DFT results

We ran DFT (PBEsol) on SiGe [Cm, no. 8] and found that its unit cell dimension a is 17.09 Å, its cell parameter along the b axis is 3.936 Å, its lattice constant c is 7.866 Å, its volumetric mass density is 3.898 g/cm^3, its ⟨dNN⟩ is 2.391 Å and its conventional unit cell angle β is 103.3 degrees.

We ran MACE-MPA-0 (machine-learned potential) on HfOs2 [P6_3/mmc, no. 194] (+1.5% strain applied along the [11-20] axis) and found that its atomic volume is 16.9 A^3/atom.

When Heusler MnCo2Si [Fm-3m] (on the lattice of MnCo2Ge) is calculated with DFT (PBE), the electronic DOS in a window of about ±0.2 eV centered on the Fermi energy is 0.328 states/eV per atom, the average electron speed at the Fermi level is 4.956 10⁵ m/s, the spin polarization around the Fermi energy is 99.15 %, the maximum atom-resolved spin moment is 3.055 μ_B, the Drude plasma energy ħω_p averaged over directions is 4.422 eV and the direction-averaged ρλ is 13.42 10⁻¹⁶ Ω m². As measured, unstrained MnCo2Si (Heusler, Fm-3m) has an ordered moment of 3.57 μB (for Mn).

We ran HSEsol on bismuth ferrite (BiFeO3) [R3c, no. 161] (biaxial ε∥ = -1%, (10-10) plane) and found that its total magnetic moment per atom is 1.00 μB per atom. Measurements on BiFeO3 (perovskite) find a saturation moment per atom of 0.01 μB (in a saturating field, 5 K, weak ferromagnetism of canted antiferromagnet, epitaxial film, SQUID magnetometry).

When In6GaN2As5 [R3m, no. 160] is calculated with DFT (PBEsol), the electronic DOS in a window of about ±0.4 eV centered on the Fermi energy is 0.114 states/eV per atom.

We ran DFT (PBE) on MoWSe4 [P-6m2] (remark: doubtful: it includes the strain energy of another functional's geometry) and found that its heat of formation is -0.59 eV atom⁻¹.

We ran DFT (PBEsol) on violarite (FeNi2S4) [Fd-3m, no. 227] and found that its heat of formation is -0.49 eV atom⁻¹.

When LiNi3F7 [C2/c] is calculated with PBE+U, the heat of formation is -2.38 eV atom⁻¹.

We ran GLLB-SC on GeSiO4 [C2, no. 5] (+1.5% strain applied along the [001] axis) (remark: doubtful) and found that its harmonic mean of the directional hole effective masses is 4.179 m₀.

When GeSnO4 [Cmmm, no. 65] is calculated with HSE06 hybrid DFT, the calculated Eg (direct) is 2.780 eV.

When aluminum (Al) [Fm-3m, no. 225] (pressurized to 3 GPa) is calculated with SevenNet-l3i5 (machine-learned potential), the atomic volume is 15.9 A^3/atom. Experimentally, Al (Fm-3m) at ambient pressure has a volume of 16.60 Å³/atom (diffraction).

We ran DFT (PBE) on MgAg [Pm-3m, no. 221] (in the unit cell of MgPd) (remark: without LO-TO splitting) and found that its highest optical phonon frequency at Γ is 252 cm-1.

When Ti3Zn [Pmm2, no. 25] is calculated with DFT (PBEsol), the heat of formation is -0.04 eV atom⁻¹.

We ran DFT-LDA on NiPS4 [C2/m] (remark: doubtful: it includes the strain energy of another functional's geometry) and found that its heat of formation is -0.30 eV atom⁻¹.

When wurtzite indium arsenide [P6_3mc, no. 186] is calculated with r2SCAN meta-GGA, the atomic volume is 28.5 A^3/atom. Experimentally, InAs (F-43m) has a volume of 27.79 Å³/atom (diffraction).

When AlSiGeTaO8 [I-4m2] (+1% biaxial strain in the (001) plane) is calculated with HSE06@PBE, the calculated VBM–CBM gap is 5.71 eV.

When SnWO5 [Pmn2_1, no. 31] is calculated with r2SCAN meta-GGA, the effective mass of electrons is 0.65 m₀.

When KAg3Se2 [C2/m, no. 12] (biaxial ε∥ = +3%, (010) plane) is calculated with r2SCAN meta-GGA, the unit cell dimension a is 17.03 Å, the cell parameter along the b axis is 4.280 Å, the lattice constant c is 9.139 Å, the volumetric mass density is 5.736 g/cm^3, the ⟨dNN⟩ is 2.778 Å and the distance from silver to the closest atom in its first coordination shell is 2.614 Å. As measured, KAg3Se2 (C2/m) has a = 16.61, b = 4.384, c = 8.759 Å (crystal structure determination, on the paper's own axes).

We ran DFT (PBE) on Ga2AlPAs2 [Imm2, no. 44] (remark: doubtful) and found that its static dielectric constant is 13.7.

When LuCo3B2 [P6/mmm, no. 191] is calculated with WC, the electronic DOS in a window of about ±0.2 eV centered on the Fermi energy is 0.572 states/eV per atom.

We ran SevenNet-0 (machine-learned potential) on rock-salt cadmium oxide and found that its atomic volume is 13.7 A^3/atom. In experiments on CdO (Fm-3m), the volume is 12.94 Å³/atom (diffraction).

When Nb3Mo3PtAl [R3, no. 146] is calculated with DFT (PBE), the electronic DOS in a window of about ±0.2 eV centered on the Fermi energy is 1.231 states/eV per atom.

We ran DFT (PBEsol) on InLiMoO4 [Cm] (remark: doubtful) and found that its effective mass of electrons is 2.56 m₀.

We ran DFT (PBE) on InAl3O6 [Cm, no. 8] and found that its calculated VBM–CBM gap is 2.52 eV.

We ran DFT (PBEsol) on AsGa2AlSb4 [P-4m2, no. 115] and found that its heat of formation is 0.06 eV atom⁻¹.

We ran PET-OMAD-S (machine-learned potential) on In6Se7 [P2_1/m, no. 11] and found that its heat of formation is -0.47 eV atom⁻¹.

We ran MS2 on MnGa4 [Im-3m, no. 229] and found that its maximum atom-resolved spin moment is 1.305 μ_B. Experiment gives it an ordered moment of 0.8 μB (for Mn, at 1.5 K, by neutron powder diffraction, on a polycrystal).

When InGaAlN3 [P3m1, no. 156] is calculated with DFT (PBE), the harmonic mean of the directional hole effective masses is 0.497 m₀.

When sodium metathioborate (NaBS2) [Pmc2_1, no. 26] is calculated with rev-vdW-DF2, the volumetric mass density is 1.907 g/cm^3, the ⟨dNN⟩ is 2.042 Å, the unit cell dimension a is 3.203 Å, the cell parameter along the b axis is 4.302 Å, the lattice constant c is 12.37 Å and the Na-site bond length averaged over the 5 nearest neighbours is 2.757 Å.

We ran rev-vdW-DF2 on Ti2CrS2Se4 [P3m1, no. 156] and found that its total magnetic moment per atom is 0.24 μB per atom.

We ran PBE+D3(BJ) on NbWS3Te [P3m1, no. 156] (biaxial ε∥ = +3%, (0001) plane) and found that its electronic DOS in a window of about ±0.2 eV centered on the Fermi energy is 0.754 states/eV per atom, its ΔE vs. the undeformed cell is 5.817 meV/atom and its ⟨σ∥⟩ (tension positive) is 2.397 GPa.

When 4H-silicon carbide is calculated with RPBE (remark: without LO-TO splitting), the highest optical phonon frequency at Γ is 905 cm-1. Measurements on SiC (3C (zinc blende), F-43m) find a highest zone-centre phonon of 797.5 cm⁻¹ (292 K, FTIR reflectance).